We ran r²SCAN on Mg₂TaN₃ (P3₁, trigonal) and found that its formation energy per atom is -1.31 eV/atom.
We ran r²SCAN on Li₃N (R3m, rhombohedral) and found that its formation energy per atom is -0.41 eV/atom. In the lab, Li3N (P6/mmm) shows a formation enthalpy of -170 kJ/mol (by oxide melt drop solution calorimetry).
We ran r2SCAN+rVV10 on Hf(HPO₃)₂ (P3̄m1, trigonal) and found that its formation energy per atom is -2.36 eV/atom.
When SrWTeO₆ (P4̄2₁m, tetragonal) is calculated with r²SCAN, the formation energy per atom is -2.16 eV/atom.
We ran r²SCAN on NaLiBa₂F₆ (P3̄m1, trigonal) and found that its formation energy per atom is -3.66 eV/atom.
We ran r²SCAN on ZnPt(CN)4 (P42/mcm) and found that its formation energy per atom is 0.09 eV/atom.
We ran r²SCAN on Li₂PdSi (F4̄3m, cubic) and found that its formation energy per atom is -0.54 eV/atom.
We ran r2SCAN+U on Cs₂FeO₄ (Pnma, orthorhombic) and found that its formation energy per atom is -1.42 eV/atom.
We ran r2SCAN+rVV10 on orthorhombic LaFeO₃ and found that its formation energy per atom is -2.85 eV/atom. Measurements on LaFeO3 (Pnma) find a formation enthalpy of -1374 kJ/mol (298 K).
When CsLi(BF₄)₂ (P4̄, tetragonal) is calculated with r²SCAN, the formation energy per atom is -3.16 eV/atom.
When Na2PtHgBi2 (I-42d) (no spin) is calculated with r²SCAN, the formation energy per atom is -0.31 eV/atom.
We ran r2SCAN+U on KMnO₂ (P2₁/m, monoclinic) and found that its formation energy per atom is -1.97 eV/atom.
When Hg₅Al₂I₂Br₆ (P1̄, triclinic) is calculated with r2SCAN+D4, the formation energy per atom is -0.75 eV/atom.
We ran PBE on K₂S₂O₆ (P3̄m1, trigonal) and found that its formation energy per atom is -1.61 eV/atom. In the lab, K2S2O6 (trigonal, P321) shows a formation enthalpy of -413.6 kcal/mol.
We ran r2SCAN+rVV10 on CsRbNi₂I₆ (P6₃/mmc, hexagonal) and found that its formation energy per atom is -0.86 eV/atom.
When LaCo₂Al₂ (I4/mmm, tetragonal) is calculated with r²SCAN, the formation energy per atom is -0.26 eV/atom.
When (SOCl2)2(Cl2) (C2/m) is calculated with r²SCAN, the formation energy per atom is -0.53 eV/atom.
We ran r2SCAN+rVV10 on Cs₂MnS₂ (Ibam, orthorhombic) and found that its formation energy per atom is -1.37 eV/atom.
When K₂SnTe₅ (I4/mcm, tetragonal) is calculated with r²SCAN, the formation energy per atom is -0.65 eV/atom.
We ran r²SCAN on LiTiO2 (I41/amd) and found that its formation energy per atom is -2.87 eV/atom.
When LuMn₄Si₂ (Cmmm, orthorhombic) is calculated with r²SCAN, the formation energy per atom is -0.40 eV/atom.
When Fe3S2Br5 (Imm2) is calculated with r2SCAN+U+rVV10, the formation energy per atom is -0.44 eV/atom.
We ran r²SCAN on NbSb (P6₃/mmc, hexagonal) and found that its formation energy per atom is -0.20 eV/atom.
When CuPS4 (C2/c) is calculated with r2SCAN+rVV10, the formation energy per atom is -0.20 eV/atom.